Calculations on Y2Mo2O7 pyrochlore (+0.8% uniaxial strain along [001]) with SevenNet-l3i5 (machine-learned potential) yield a volume of 13 Å³/atom. When unstrained Y2Mo2O7 (Fd-3m) is measured, the volume is 12.17 Å³/atom (diffraction).

Calculations on ordered TiNiGe0.25Si0.75 (space group No. 6) (+1% uniaxial strain along [100]) with DFT (PBEsol) yield a density of states within about 0.4 eV of the Fermi level of 0.534 states/eV per atom, an energy relative to the unstrained cell of 0.860 meV/atom and a uniaxial stress, positive in tension of 2.223 GPa.

With DFT (PBEsol), we obtain for a sheet of HfS2 a mean in-plane Young's modulus of the sheet of 80.19 N/m.

With SevenNet-l3i5 (machine-learned potential), we obtain for MnRu2Al3 (space group P4/mmm) a shear modulus (Hill average) of 52.83 GPa, a Young's modulus (Hill average) of 137.9 GPa, an elastic constant C11 of 221.1 GPa, an elastic constant C12 of 95.23 GPa, an elastic constant C13 of 78.94 GPa and an elastic constant C33 of 143.2 GPa.

Calculations on CrV2CN2 (space group No. 139) (on the lattice of CrNb2CN2) with optB88-vdW yield a density of states within about 0.2 eV of the Fermi level of 0.649 states/eV per atom, a spin polarisation near the Fermi level of -3.33 % and a largest spin moment on one atom of 2.011 μB.

Calculations on Mn7Fe (space group Fm-3m) with DFT (PBEsol) yield a bulk modulus of 313 GPa.

With hybrid DFT (HSE06), we obtain for Ga2Al2BAs5 (space group Cm) (Cm order with 58% unlike pairs) a calculated band gap of 1.5 eV.

With DFT (LDA), we obtain for 3R-niobium disulfide (+3% uniaxial strain along [11-20]) a volume of 18 Å³/atom.

Calculations on ZrTaC2 (space group No. 164) with DFT (LDA) yield a formation energy of -0.8 eV/atom.

Calculations on SrPbMgH6 (space group P3m1) with PET-MAD-S 1.6 (machine-learned potential) yield a volume of 13 Å³/atom.

With DFT (r2SCAN), we obtain for Cd5ZnS2Te4 (space group No. 8) a volume of 31 Å³/atom.

Calculations on W2FePt9 (space group No. 123) with BEEF-vdW yield a volume of 16 Å³/atom.

With DFT (PBEsol), we obtain for MnGe4S5 (space group No. 79) (spins alternating (101) planes) a density of 4.549 g/cm³ and a mean distance to the nearest neighbour of 2.556 Å.

Calculations on CaIn2 (space group No. 194) (+1.5% biaxial strain in the (11-20) plane) with DFT (r2SCAN) yield a lattice constant a of 4.949 Å, a lattice constant c of 7.929 Å, a density of 5.390 g/cm³, a mean distance to the nearest neighbour of 3.042 Å, a shortest distance from Ca to its first shell of neighbours of 3.249 Å and a longest distance from Ca to its first shell of neighbours of 3.965 Å. In the lab, unstrained CaIn2 (CaIn2 type, P63/mmc) shows a = 4.895, c = 7.75 Å.

With DFT (r2SCAN), we obtain for CoNiC2 (space group No. 38) (on the lattice of CoNiB2) a density of states within about 0.2 eV of the Fermi level of 0.621 states/eV per atom and a mean Fermi velocity of 2.766 10⁵ m/s.

Calculations on ordered In0.75Al0.25As (space group No. 166) with DFT (r2SCAN) yield a density of 6.391 g/cm³, a mean distance to the nearest neighbour of 2.765 Å, a lattice constant a of 3.947 Å, a lattice constant c of 38.77 Å and a mean distance from the As site to its 6 nearest neighbours of 2.796 Å.

With HSE06+D3(BJ), we obtain for Hg3GeO4 (space group P1) (+1.5% biaxial strain in the (100) plane, other dimensions held) a calculated smallest direct gap of 3.152 eV.

Calculations on Ti2Fe2Ir2SnAl (space group No. 115) (-3% uniaxial strain along [110], other dimensions held) with HISS yield a net magnetic moment of 0.1 μB/atom.

Calculations on Ti2TaMoC3 (space group No. 2) with DFT (r2SCAN) yield a volume of 12 Å³/atom.

Calculations on Ca2NiI (space group No. 11) with PET-OMat-S (machine-learned potential) yield a formation energy of -0.7 eV/atom.

With DFT (r2SCAN), we obtain for Ni2Ag2In5Bi (space group No. 156) (-1.5% biaxial strain in the (0001) plane) a lattice constant a of 4.468 Å, a lattice constant c of 12.09 Å, a density of 8.865 g/cm³, a mean distance to the nearest neighbour of 2.749 Å, a shortest distance from In to its first shell of neighbours of 2.591 Å and a longest distance from In to its first shell of neighbours of 3.478 Å.

Calculations on TiFeCo4 (space group F-43m) with DFT (PBEsol) yield a formation energy of -0.2 eV/atom.

Calculations on Fe3Cu5 (space group P2/m) (at 4 GPa) with DFT (PBEsol) (remark: doubtful) yield a density of states within about 0.4 eV of the Fermi level of 0.861 states/eV per atom and a largest spin moment on one atom of 2.576 μB.

Calculations on ScAlBr6 (space group No. 225) (on the lattice of ScGaBr6) with DFT (PBEsol) yield a mean electron effective mass of 0.49 m_e.

With SG4, we obtain for KTaSe2 (space group No. 194) a bulk modulus of 67 GPa.

Calculations on SrCuSe2 (space group No. 63) (-2.4% biaxial strain in the (001) plane) with DFT (r2SCAN) yield a density of states within about 0.2 eV of the Fermi level of 0.132 states/eV per atom, an energy relative to the unstrained cell of 9.718 meV/atom and a mean in-plane stress, positive in tension of -2.552 GPa.

Calculations on Sc6Zn6SnPb2 (space group No. 12) with DFT (r2SCAN) yield a density of states within about 0.4 eV of the Fermi level of 0.683 states/eV per atom.

With DFT (LDA), we obtain for V7Ir (space group Im-3m) a Poisson's ratio (Hill average) of 0.386, a longitudinal speed of sound in a polycrystal of 5.948 km/s, a transverse speed of sound in a polycrystal of 2.564 km/s and an elastic Debye temperature of 369.6 K.

Calculations on CrCl3 (space group Pm-3m) (on the lattice of MoCl3) with LAK yield a net magnetic moment of 0.8 μB/atom. In experiments on unstrained CrCl3 (rhombohedral low-temperature phase, R-3), the saturation moment per atom is 0.75 μB (in a saturating field, 2 K, magnetization).

With PBEsol+SOC, we obtain for Hf2Mn4Al3 (space group No. 164) (on the lattice of Ti2Mn4Al3) a net magnetic moment of 0.3 μB/atom.

Calculations on Pt4Ni3Ga (space group No. 139) with DFT (r2SCAN) yield a net magnetic moment of 0.4 μB/atom.

Calculations on BClBrI (space group No. 11) with r2SCAN+D3(BJ) yield a formation energy of -0.8 eV/atom.